DFT results

rVV10 run on Sc2OS2 (space group P4/nmm) finished: density of states within about 0.2 eV of the Fermi level = 0.180 states/eV per atom, shear modulus (Hill average) = 29.11 GPa, Young's modulus (Hill average) = 78.74 GPa, elastic constant C11 = 176.1 GPa, elastic constant C12 = 62.54 GPa, elastic constant C13 = 47.31 GPa
vdW-DF3-opt1 run on LaAuZn2Si (space group Imm2), +2.4% strain applied along the [100] axis finished: density of states within about 0.2 eV of the Fermi level = 0.364 states/eV per atom
OFR2 run on Al3BN3Sb (space group Amm2) finished: density of states within about 0.2 eV of the Fermi level = 0.148 states/eV per atom
LDA run on RhIn2 (space group Fm-3m) finished: density of states within about 0.2 eV of the Fermi level = 0.525 states/eV per atom, mean Fermi velocity = 8.312 10⁵ m/s
LAK run on PtTi7 (space group Fm-3m) (remark: doubtful: the average over energy may be far from the value at the Fermi level itself, and can even change the other way) finished: density of states within about 0.2 eV of the Fermi level = 1.506 states/eV per atom
BEEF-vdW run on Ta2Mn4GeSi (space group P4/mmm) finished: density of states within about 0.2 eV of the Fermi level = 0.878 states/eV per atom, largest spin moment on one atom = 0.443 μB
r2SCAN run on PbTe (space group Pm-3m) finished: density of states within about 0.2 eV of the Fermi level = 0.549 states/eV per atom, mean Fermi velocity = 5.681 10⁵ m/s
HSE06 run on La2TiZnTa2O2 (space group P-4m2) finished: density of states within about 0.2 eV of the Fermi level = 0.873 states/eV per atom
TASK run on CaLaMn4Ge4 (space group P4/mmm) finished: density of states within about 0.2 eV of the Fermi level = 0.511 states/eV per atom, spin polarisation near the Fermi level = -35.53 %, largest spin moment on one atom = 3.756 μB
r2SCAN run on Pt2Ge2SSe3 (space group I4/mmm), under an applied pressure of 4 GPa finished: density of states within about 0.2 eV of the Fermi level = 0.362 states/eV per atom
r2SCAN run on Sr3PtIn3Sn2 (space group P-62m) finished: density of states within about 0.2 eV of the Fermi level = 0.372 states/eV per atom
LDA run on NbRu2Co (space group Pmm2) finished: density of states within about 0.2 eV of the Fermi level = 1.126 states/eV per atom
r2SCAN run on Zr4FeNiAs2 (space group Pm) finished: density of states within about 0.2 eV of the Fermi level = 0.712 states/eV per atom
PBEsol run on Ga2SiO (space group I-42d) finished: density of states within about 0.2 eV of the Fermi level = 0.065 states/eV per atom
PBEsol run on B2 FeAl, under biaxial strain of +0.8% in the (111) plane finished: density of states within about 0.2 eV of the Fermi level = 1.112 states/eV per atom, mean Fermi velocity = 3.113 10⁵ m/s, spin polarisation near the Fermi level = -74.10 %, largest spin moment on one atom = 0.735 μB, energy relative to the unstrained cell = 2.009 meV/atom, mean in-plane stress, positive in tension = 3.401 GPa; vs expt.: unstrained FeAl (Pm-3m): ordered moment = 0 μB (for Fe)
r2SCAN run on SrNiCuSi (space group P63mc) finished: density of states within about 0.2 eV of the Fermi level = 0.407 states/eV per atom
r2SCAN+rVV10 run on Ru3MoN2 (space group P3m1), with the lattice vectors of Ta3MoN2 (remark: doubtful: a control may not isolate what it is meant to, or may not be quite as described) finished: density of states within about 0.2 eV of the Fermi level = 0.663 states/eV per atom
AM05 run on Ge2Si (space group I4/mmm) finished: density of states within about 0.2 eV of the Fermi level = 0.434 states/eV per atom, mean Fermi velocity = 11.67 10⁵ m/s
rev-vdW-DF2 run on Li2IrBr2Cl4 (space group P-1), under biaxial strain of +2% in the (001) plane, other dimensions fixed finished: density of states within about 0.2 eV of the Fermi level = 0.820 states/eV per atom, energy relative to the unstrained cell = 2.744 meV/atom, mean in-plane stress, positive in tension = 1.129 GPa
WC run on TaCoNi2 (space group Amm2), under biaxial strain of +3% in the (001) plane finished: density of states within about 0.2 eV of the Fermi level = 0.478 states/eV per atom
PBEsol run on Sc2SiSe (space group R-3m), -1.5% uniaxial strain along [11-20] finished: density of states within about 0.2 eV of the Fermi level = 0.290 states/eV per atom, mean Fermi velocity = 4.644 10⁵ m/s, energy relative to the unstrained cell = 1.178 meV/atom, uniaxial stress, positive in tension = -1.105 GPa
rMS-RPBEl run on LaNiBi (space group P63/mmc) finished: density of states within about 0.2 eV of the Fermi level = 0.473 states/eV per atom
HSE06+D3(BJ) run on SnPt2S2Se4 (space group P3m1), +0.75% strain applied along the [0001] axis finished: density of states within about 0.2 eV of the Fermi level = 0.048 states/eV per atom, energy relative to the unstrained cell = 0.093 meV/atom, uniaxial stress, positive in tension = 0.239 GPa
optB86b-vdW run on Rh3Al3Si (space group R-3m) finished: density of states within about 0.2 eV of the Fermi level = 0.527 states/eV per atom